Simulation summary

DFT-r2SCAN predicts that BaCuInS3 (Cmcm) has an E_f of -1.21 eV/atom. r2SCAN+rVV10 gives Ta13W6Pb (P4/mmm) an E_f of -0.01 eV/atom. DFT-HSE06 predicts that NaTaWO6 (C2/c) has an E_f of -2.46 eV/atom. DFT-r2SCAN predicts that GdIn6GaSe20 (P2_1) has an E_f of -0.56 eV/atom. DFT-r2SCAN gives PrAlO3 (I4/mcm) an E_f of -3.55 eV/atom. r2SCAN+rVV10 predicts that Mg12Zn3RhTe16 (I-43m) has an E_f of -0.82 eV/atom. DFT-r2SCAN gives Sr31Mg16Sb32 (Cm) an E_f of -1.09 eV/atom. DFT-r2SCAN predicts that BeGe20Si10N40 (Pm) has an E_f of -0.52 eV/atom. DFT-r2SCAN gives La3GaOS5 (Pnma) an E_f of -2.36 eV/atom. DFT-r2SCAN gives Zr5ZnSn3 (Cmcm) an E_f of -0.49 eV/atom. DFT-r2SCAN predicts that MnIrB (Cmcm) has an E_f of -0.28 eV/atom. r2SCAN+rVV10 predicts that SnSe2 (R-3m) has an E_f of -0.43 eV/atom. As measured, SnSe2 (P-3m1) has a formation enthalpy of -124.7 kJ/mol (298 K). DFT-r2SCAN predicts that Hf4Nb4TlSi8Sb4Te4 (Cmmm) has an E_f of -0.59 eV/atom. DFT-r2SCAN predicts that NiV2O4 (Imma) has an E_f of -2.19 eV/atom. r2SCAN+rVV10 predicts that Hg2(HF)(OH)2F2 (P2_1) has an E_f of -1.25 eV/atom. r2SCAN+U gives AuGe7V16O48 (P1) an E_f of -2.16 eV/atom. DFT-r2SCAN predicts that Ca6Mg23 (Fm-3m) has an E_f of -0.07 eV/atom. r2SCAN+rVV10 gives Ni2IrPt2AgAu (Cmmm) an E_f of -0.02 eV/atom. DFT-r2SCAN predicts that NaCu3Ti4O12 (Cmmm) has an E_f of -2.31 eV/atom. DFT-r2SCAN predicts that CaIrSi (Pnma) has an E_f of -0.85 eV/atom. DFT-r2SCAN gives Li2Ga (P6/mmm) an E_f of -0.29 eV/atom. In experiments on Li2Ga (Cmcm), the formation enthalpy is -73.8 kJ/mol (by direct reaction calorimetry). DFT-r2SCAN gives MgNiIn2 (Cmcm) an E_f of -0.18 eV/atom. r2SCAN+rVV10 gives CdZn3P8 (C2) an E_f of -0.27 eV/atom. DFT-r2SCAN predicts that Ti16Ru15Cu (Fm-3m) has an E_f of -0.78 eV/atom.